DFT results

With PET-OMAD-S (machine-learned potential), we obtain for orthorhombic ordered Mg<sub>0.5</sub>Cd<sub>0.5</sub>Se<sub>0.5</sub>Te<sub>0.5</sub> (space group I2<sub>1</sub>2<sub>1</sub>2<sub>1</sub>) a Hill shear modulus of 12.26 GPa, an E<sub>VRH</sub> of 33.50 GPa, a ν<sub>H</sub> of 0.366, a longitudinal wave speed c<sub>L</sub> in a polycrystal of 3.517 km s⁻¹, a polycrystalline shear wave velocity of 1.615 km s⁻¹ and a Debye temperature from elastic wave velocities of 173.7 K. Calculations on rhombohedral PbSnNaKBr<sub>6</sub> (space group R3) with PET-OMat-S (machine-learned potential) yield a Hill shear modulus of 4.63 GPa, an E<sub>VRH</sub> of 12.73 GPa, a C11 of 21.82 GPa, a C12 of 14.08 GPa, a C13 of 14.26 GPa and a C33 of 21.87 GPa. Calculations on cubic BAs (space group F-43m) with DFT (PBEsol) yield a Hill shear modulus of 127.8 GPa, an E<sub>VRH</sub> of 294.3 GPa, a C11 of 276.6 GPa, a C12 of 72.90 GPa, a C44 of 148.7 GPa and a highest zone-center phonon frequency of the computed cell of 728.5 cm-1. In the lab, it shows a shear modulus of 128 GPa (zincblende, single crystal, averaged), a Young's modulus of 388 GPa (cubic, single crystal), a C11 of 291 GPa (single crystal, 295 K, picosecond interferometry), a C12 of 79.5 GPa (cubic, single crystal, 298 K) and a C44 of 149 GPa (zinc blende, single crystal, 300 K, picosecond ultrasonics with literature bulk modulus). With PET-OMAD-S (machine-learned potential), we obtain for trigonal AgLaMgP<sub>2</sub> (space group P3m1) a Hill shear modulus of 37.26 GPa, an E<sub>VRH</sub> of 95.98 GPa, a C11 of 130.4 GPa, a C12 of 49.17 GPa, a C13 of 50.78 GPa and a C33 of 117.7 GPa.